DFT results

ScAu2 [I4/mmm] was studied in PET-OMat-S (machine-learned potential), where its lowest zone-centre optic mode frequency (negative when imaginary) equals 87.64 1/cm. ordered Hf0.25Zr0.5Ti0.25Si [Pm] (-2% biaxial strain in the (001) plane) was studied in GGA-PBE (remark: doubtful: the average over energy may be far from the value at the Fermi level itself, and can even change the other way), where its density of electronic states g(E) within roughly 0.4 eV on either side of the Fermi level equals 0.336 states/eV per atom. SnReS2Se2 [P3m1] was studied in GGA-PBE, where its density of electronic states g(E) within roughly 0.2 eV on either side of the Fermi level equals 0.379 states/eV per atom, its spin polarisation near the Fermi level equals 57.95 % and its maximum spin magnetic moment on a single atom equals 0.793 Bohr magnetons. Within SevenNet-0 (machine-learned potential), Ba2SnTiO6 [Amm2] is found to have an average volume per atom of 14.2 Å³ per atom. Within GGA-PBEsol, TiSnC2 [R-3m] (at 6 GPa) is found to have a unit cell dimension a of 3.186 angstrom, a unit-cell parameter c of 15.39 angstrom, a volumetric mass density of 7.016 g cm⁻³, a ⟨d_NN⟩ of 2.218 angstrom, a minimum first-shell distance around C of 2.191 angstrom and a longest C–X distance (X = first-shell neighbor) of 2.297 angstrom. Within rev-vdW-DF2, SnPtInAu [F-43m] is found to have a theoretical bandgap of 0.00 eV. cinnabar-type mercury telluride (-1% biaxial strain in the (0001) plane) was studied in GGA-PBEsol (remark: without LO-TO splitting), where its highest optical phonon frequency at Γ equals 164 1/cm. Measurements on HgTe (zinc blende, F-43m) find a highest zone-centre phonon of 116 cm⁻¹ (film, 1.5 K, resonant Raman scattering). ordered Ba0.5Sr0.5HfO3 [P4/mmm] (+3% biaxial strain in the (001) plane, other dimensions held) was studied in GLLB-SC, where its theoretical bandgap equals 6.49 eV. Within GGA-PBEsol, Pb3Si5 [Amm2] (+2.4% shear strain between [001] and [010]) is found to have a theoretical bandgap of 0.00 eV. IrLaBa2O6 [R-3] (-2.4% biaxial strain in the (0001) plane) was studied in HSE, where its magnetic moment equals 0.20 Bohr magnetons per atom. Ni3CoHf6Si6 [Cm] (-0.75% biaxial strain in the (001) plane) was studied in GGA-PBEsol, where its density of electronic states g(E) within roughly 0.4 eV on either side of the Fermi level equals 0.536 states/eV per atom, its strain energy per atom equals 1.930 meV per atom and its average of the two in-plane principal stresses (tension taken as positive) equals -2.692 GPa. AlGaO3 [R-3] was studied in SevenNet-0 (machine-learned potential) (remark: without LO-TO splitting), where its highest optical phonon frequency at Γ equals 678 1/cm. Within r²SCAN+D3(BJ), AlBNP [P-6m2] (+2% uniaxial strain along [11-20]) is found to have a theoretical bandgap of 0.31 eV. Within GGA-PBEsol, Sn7Si5 [P3m1] (+1.2% uniaxial strain along [11-20]) (remark: doubtful: the k-mesh, or the interpolation on it, may be too coarse) is found to have a density of electronic states g(E) within roughly 0.4 eV on either side of the Fermi level of 0.199 states/eV per atom. Within r²SCAN, ordered Hg2SnS2.5Te0.5 [P3m1] (at 0.5 GPa) is found to have a density of electronic states g(E) within roughly 0.4 eV on either side of the Fermi level of 0.234 states/eV per atom. In3Se2S [Cm] (-1% biaxial strain in the (100) plane) was studied in LDA, where its hole effective mass m_h* harmonically averaged over directions equals 0.117 mₑ, its strain energy per atom equals 1.126 meV per atom and its average of the two in-plane principal stresses (tension taken as positive) equals -0.685 GPa. Within GGA-PBEsol, Ni3GeSi2 [Pm] (-1% uniaxial strain along [001]) is found to have a density of electronic states g(E) within roughly 0.4 eV on either side of the Fermi level of 0.315 states/eV per atom. Within PET-OMat-S (machine-learned potential), iron selenide [Fm-3m] (remark: not the ground state) is found to have a Hill-averaged shear modulus G_H of 9.00 GPa, an E_VRH of 26.29 GPa, a structural energy difference relative to the P63/mmc form of 137.0 meV per atom, a Poisson's ratio (Voigt–Reuss–Hill average) of 0.460, a longitudinal sound velocity v_l (polycrystalline) of 4.343 km s⁻¹ and an isotropic aggregate V_S of 1.179 km s⁻¹. VZrN2 [P-3m1] was studied in WC, where its theoretical bandgap equals 0.00 eV. Within MACE-MPA-0 (machine-learned potential), ordered Mg0.25Hg0.75Te [Cm] is found to have an average volume per atom of 36.5 Å³ per atom. Within PET-OMat-S+D3(BJ) (machine-learned potential), ZrSiC2 [P63mc] is found to have a lowest zone-centre optic mode frequency (negative when imaginary) of -25.16 1/cm. Within CHGNet 0.3.0+D3(BJ) (machine-learned potential), a two-dimensional structure of gallium(II) sulfide (remark: without LO-TO splitting) is found to have a highest optical phonon frequency at Γ of 267 1/cm. Within MACE-MPA-0 (machine-learned potential), Ga2B2PSb3 [R3m] is found to have a bulk modulus K of 71 GPa. ordered Sn0.5Ge0.4Si0.1 [Cm] was studied in r²SCAN, where its theoretical bandgap equals 0.00 eV.